Calculated properties

PBE predicts that Cr5Ge3 (space group I4/mcm) has a spin magnetic moment of Cr of 1.59 μB. PBE predicts that orthorhombic samarium chromite (remark: 4f moments left out) has a spin magnetic moment of Cr of 2.25 μB. LDA gives Cr5B3 (space group I4/mcm) a spin magnetic moment of Cr of 0.00 μB. PBE+U gives rutile CrO2 (space group P42/mnm) a spin magnetic moment of Cr of 1.99 μB. r2SCAN+D3 gives 1T-chromium ditelluride (remark: D3 may have made this false) a spin magnetic moment of Cr of 2.95 μB. PBEsol gives LiCrGe2O6 (space group P21/c) a spin magnetic moment of Cr of 2.27 μB. When it is measured, the ordered moment is 2.33 μB (for Cr). MS2 gives chromium (space group Im-3m) a spin magnetic moment of Cr of 1.81 μB. In the lab, it shows an ordered moment of 0.59 μB (bcc, for Cr, antiferromagnetic, bulk). PBE+D3 predicts that chromia (space group R-3c) has a spin magnetic moment of Cr of 2.19 μB. In experiments on it, the ordered moment is 2.76 μB (corundum, for Cr, extrapolated to 0 K).